{"formula": "monoclinic HfO2", "case": "-1.5% uniaxial strain along [010]", "xc": "PET-OMAD-S (machine-learned potential)", "E_strain [meV per atom]": 1.990, "uniaxial stress (tension positive) [GPa]": -3.363}
{"formula": "Ga4PAs3", "sg": "Pc", "case": "+2% biaxial strain in the (010) plane", "xc": "PBE0", "calculated minimum direct band gap [eV]": 2.018, "experimental value": "Ga4PAs3 (alloy, F-43m): band gap = 1.72 eV (film, photoluminescence)"}
{"formula": "AgLiS", "sg": "Cmcm", "case": "+1% biaxial strain in the (010) plane", "xc": "PET-OMAD-S (machine-learned potential)", "E_strain [meV per atom]": 0.529, "mean in-plane normal stress in the tension-positive convention [GPa]": 0.457}
{"formula": "TaNb3P4", "sg": "C2/m", "xc": "PBE", "V/N [Å^3/atom]": 16.4}